DFT results

When ordered Hf₀.₇₅Zr₀.₂₅O₂ in P4̄m2 is calculated with HSE06@PBE, the calculated largest eigenvalue gap in the neighborhood of the Fermi level is 6.396 eV and the calculated ε(lowest unoccupied) − ε(highest occupied) is 6.396 eV.
When In3GaSe3S in P3m1 (under -1.6% of biaxial strain in the (0001) plane (on the ordered crystal's own axes)) is calculated with PBE+D3, the calculated largest eigenvalue gap in the neighborhood of the Fermi level is 0.723 eV and the calculated ε(lowest unoccupied) − ε(highest occupied) is 0.723 eV.
We ran hybrid DFT (HSE06) on an atomically thin sheet of Sb₂SSeTe and found that its calculated largest eigenvalue gap in the neighborhood of the Fermi level is 1.370 eV and its calculated ε(lowest unoccupied) − ε(highest occupied) is 1.370 eV.
When an Y atom occupying a Ca lattice site in orthorhombic CaH₂ (1 in 8) is calculated with DFT (r2SCAN), the calculated largest eigenvalue gap in the neighborhood of the Fermi level is 3.344 eV and the calculated ε(lowest unoccupied) − ε(highest occupied) is 0.000 eV.
We ran PBE0@PBE on alpha-PbF₂ and found that its calculated largest eigenvalue gap in the neighborhood of the Fermi level is 6.263 eV and its calculated ε(lowest unoccupied) − ε(highest occupied) is 6.263 eV. When PbF2 (cubic, Fm-3m) is measured, the band gap is 5.0 eV.
We ran r2SCAN+rVV10 on a neutral Se vacancy (site 1 of 3) in TiSn₂S₃Se₃ in P3m1 (36-atom cell) (remark: doubtful: the cells may differ in a second way, such as a distortion that only some of them made, so their differences needn't come from the stated change) and found that its calculated largest eigenvalue gap in the neighborhood of the Fermi level is 0.351 eV and its calculated ε(lowest unoccupied) − ε(highest occupied) is 0.351 eV.
When ordered Ga₀.₁₂₅Al₀.₈₇₅P in Pm is calculated with HSE06@PBE, the calculated largest eigenvalue gap in the neighborhood of the Fermi level is 2.484 eV and the calculated ε(lowest unoccupied) − ε(highest occupied) is 2.484 eV.
We ran HSE06@PBE on a neutral Zr-on-Ge antisite in HfZrGe2O8 in P422 (24-atom cell) and found that its calculated largest eigenvalue gap in the neighborhood of the Fermi level is 5.630 eV and its calculated ε(lowest unoccupied) − ε(highest occupied) is 5.630 eV.
We ran r2SCAN+rVV10 on a neutral P vacancy (site 1 of 5) in In2GaAl2P5 in Cm (30-atom cell) (remark: doubtful: the moment doesn't fit the electron count, so bands are partly filled on this k-mesh) and found that its calculated largest eigenvalue gap in the neighborhood of the Fermi level is 0.322 eV and its calculated ε(lowest unoccupied) − ε(highest occupied) is 0.000 eV.
We ran hybrid DFT (HSE06) on a neutral Se-on-S antisite (site 3 of 4) in a sheet of HfSn2S4Se2 (27-atom cell) and found that its calculated largest eigenvalue gap in the neighborhood of the Fermi level is 1.483 eV and its calculated ε(lowest unoccupied) − ε(highest occupied) is 1.483 eV.
We ran rSCAN on MgCd5Se6 in P3m1 and found that its calculated largest eigenvalue gap in the neighborhood of the Fermi level is 1.254 eV and its calculated ε(lowest unoccupied) − ε(highest occupied) is 1.254 eV.
We ran mBJ on an Ag atom occupying a Mg lattice site in KMgAs in Pmmn (under -3% of biaxial strain in the (100) plane (on the ordered crystal's own axes), 1 in 8) (remark: doubtful: the moment doesn't fit the electron count, so bands are partly filled on this k-mesh) and found that its calculated largest eigenvalue gap in the neighborhood of the Fermi level is 2.284 eV and its calculated ε(lowest unoccupied) − ε(highest occupied) is 0.000 eV.
When CdAl2S4 in I-4 is calculated with PBE0@PBE, the calculated largest eigenvalue gap in the neighborhood of the Fermi level is 4.867 eV and the calculated ε(lowest unoccupied) − ε(highest occupied) is 4.867 eV. Experiment gives it an optical gap of 3.94 eV (assuming a direct transition, at 85 K, from optical transmittance and reflectance, on a single crystal).
When ZnSnPAs in P3m1 is calculated with hybrid DFT (HSE06), the calculated largest eigenvalue gap in the neighborhood of the Fermi level is 0.678 eV and the calculated ε(lowest unoccupied) − ε(highest occupied) is 0.678 eV.
We ran optB88-vdW on a neutral Li interstitial defect in ordered Sc₀.₇₅Al₀.₂₅N in Pm3̄m (32-atom cell) and found that its calculated largest eigenvalue gap in the neighborhood of the Fermi level is 0.525 eV and its calculated ε(lowest unoccupied) − ε(highest occupied) is 0.000 eV.
We ran PW91 on a Na atom occupying a Ba lattice site in ordered BaHf₀.₅Zr₀.₅O₃ in P4/mmm (1 in 6) and found that its calculated largest eigenvalue gap in the neighborhood of the Fermi level is 3.378 eV and its calculated ε(lowest unoccupied) − ε(highest occupied) is 0.000 eV.